Computed values

- trigonal In3Ga5TeSe7 (P3m1): HSE06+D3(BJ) (remark: doubtful) computed widest gap near the Fermi level 0.474 eV
- hexagonal AlB2 (P6/mmm), Mn_{Al} center, on 1 of 24 sublattice sites: LDA density of states within about 0.4 eV of the Fermi level 0.141 states/eV per atom, spin polarisation near the Fermi level 4.40 %, net spin moment of the cell 2.102 μB, largest spin moment on one atom 1.847 μB
- trigonal La2Au3Zn6 (P31m), La_{Zn}[0] center (8-fold site), 33-atom cell, chemical potentials of the pure elements: BEEF-vdW (remark: doubtful: it includes the strain energy of another functional's geometry) formation energy 1.42 eV
- orthorhombic Ba2Mg3In4Al (C222), Sn_{Mg} center (4-fold site), on 1 of 9 sublattice sites: r2SCAN (remark: doubtful) substitution energy -0.18 eV
- monoclinic Zr2Ta3Ge4 (P2_1/c), (100) slab, 13.0 Å thick film: HSE06 (remark: doubtful: it includes the strain energy of another functional's geometry) surface energy 1.76 J/m2
- orthorhombic CdHgS2 (Pna2_1), (100) slab, 3.6 Å thick film: PET-MAD-S 1.6 (machine-learned potential) surface energy 0.27 J/m2
- tetragonal HfCrN (P4/nmm), (100) slab, 6.2 Å thick film: SevenNet-0 (machine-learned potential) surface energy 2.06 J/m2
- B2 ScZn (Pm-3m), (110) surface, 4.7 Å film: PBEsol surface energy 1.50 J/m2
- alpha-TiPd, Co_{Pd} center, dopant: Co, 12.5%: r2SCAN density of states within about 0.4 eV of the Fermi level 1.032 states/eV per atom
- tetragonal CrCu8 (I4/mmm), (001) slab, 5.4 Å thick film: PBEsol work function 4.64 eV
- ferroelectric LiNbO3 (R3c), Re_{Li} center, on 1 of 14 sublattice sites: r2SCAN lattice constant a 5.100 Å, lattice constant c 14.04 Å, mean distance from the doped site to its 6 nearest neighbours 2.093 Å, change in volume per atom -0.323 %
- Mo2Ru3Ni (P-6m2), W substituting for Mo, 25% W: WC density of states within about 0.4 eV of the Fermi level 1.171 states/eV per atom
- rhombohedral Sc3CF3 (R-3): rVV10 (remark: without LO-TO splitting) highest zone-center phonon 570 cm-1
- GeI2 (R-3m), sheet, 1 layer: r²SCAN+rVV10 hole mass (harmonic mean over directions) 0.787 m_e
- HfAgGe2 (P4/nmm), (100) surface, 3.8 Å film: r2SCAN mean distance to the nearest neighbour 2.593 Å, distance between the film's outermost nuclei 2.781 Å, shortest distance between two atoms 2.537 Å
- triclinic Cu4In2Al2S6TeSe (P1): HSE06 energy of mixing from Cu2InAlS3Se and Cu2InAlS3Te in the P1 structure 2.914 meV/atom
- triclinic CaSc2Zr3N6 (P-1), Bi_{Zr} center (site 2 of 2), on 1 of 9 sublattice sites: LDA density of states within about 0.4 eV of the Fermi level 0.191 states/eV per atom
- Cu5Sb (C2/m), (010) surface, 5.6 Å film: r²SCAN+SOC (remark: doubtful: it includes the strain energy of another functional's geometry) surface energy 1.13 J/m2
- Hf3ZrSe7Te (P3m1), neutral Hf vacancy (site 2 of 3), 36-atom cell: r²SCAN+D3(BJ) density of states within about 0.4 eV of the Fermi level 0.304 states/eV per atom
- Zr6S3Se8Cl, 2D slab, closely spaced impurity pair: HSE06 (remark: doubtful: it includes the strain energy of another functional's geometry) interaction energy of the pair (negative for attraction) 0.089 eV
- orthorhombic SrHf2N3 (Immm): r2SCAN lattice constant a 3.567 Å, lattice constant b 4.422 Å, lattice constant c 11.11 Å
- orthorhombic MnNi5 (Cmmm): HSEsol computed band gap 0.00 eV
- B3 MgTe, Na_{Mg} center, on 1 of 16 sublattice sites: PBEsol computed widest gap near the Fermi level 2.250 eV, computed gap between filled and empty levels 0.000 eV [lab value: undoped MgTe (F-43m): band gap 3.67 eV (2 K)]
- InS (Pnnm), Ga substituting for In, 1 in 16: PBEsol (remark: doubtful: it relaxed to a cell whose proportions differ from the given one's by over 8%) substitution energy -0.02 eV
- hexagonal NbAu2 (P6/mmm), Cd_{Nb} center, on 1 of 9 sublattice sites: optB88-vdW (remark: doubtful: it includes the strain energy of another functional's geometry) substitution energy 0.97 eV
- monoclinic Ir3Se2Te4 (C2/m), (110) slab, 3.9 Å thick film: r2SCAN density of states within about 0.2 eV of the Fermi level 0.642 states/eV per atom
- rhombohedral EuOF (R-3m), (0001) slab, 12.8 Å thick film: PBEsol surface energy 1.03 J/m2
- monoclinic Ga3Al2P2As3 (Cm), Zn_{Al} center (site 2 of 2), on 1 of 6 sublattice sites: HSE06 computed widest gap near the Fermi level 1.929 eV, computed gap between filled and empty levels 0.000 eV
- tetragonal Ru4FeAl5 (P4/mmm), (110) slab, 8.4 Å thick film: r2SCAN magnetic moment 0.36 μB/atom
- monoclinic Ag4Ga3 (Cm): r2SCAN density of states within about 0.4 eV of the Fermi level 0.280 states/eV per atom
- cubic SrSiO3 (Pm-3m), Ir_{Si} center, on 1 of 8 sublattice sites: LDA (remark: doubtful: differences from other cells or methods may come from unequal k-meshes, smearings or other settings) largest spin moment on one atom 0.493 μB
- tetragonal Zr2TiSi2 (P4/mbm), (100) slab, 3.4 Å thick film: HSE06 (remark: doubtful: it includes the strain energy of another functional's geometry) surface energy 2.52 J/m2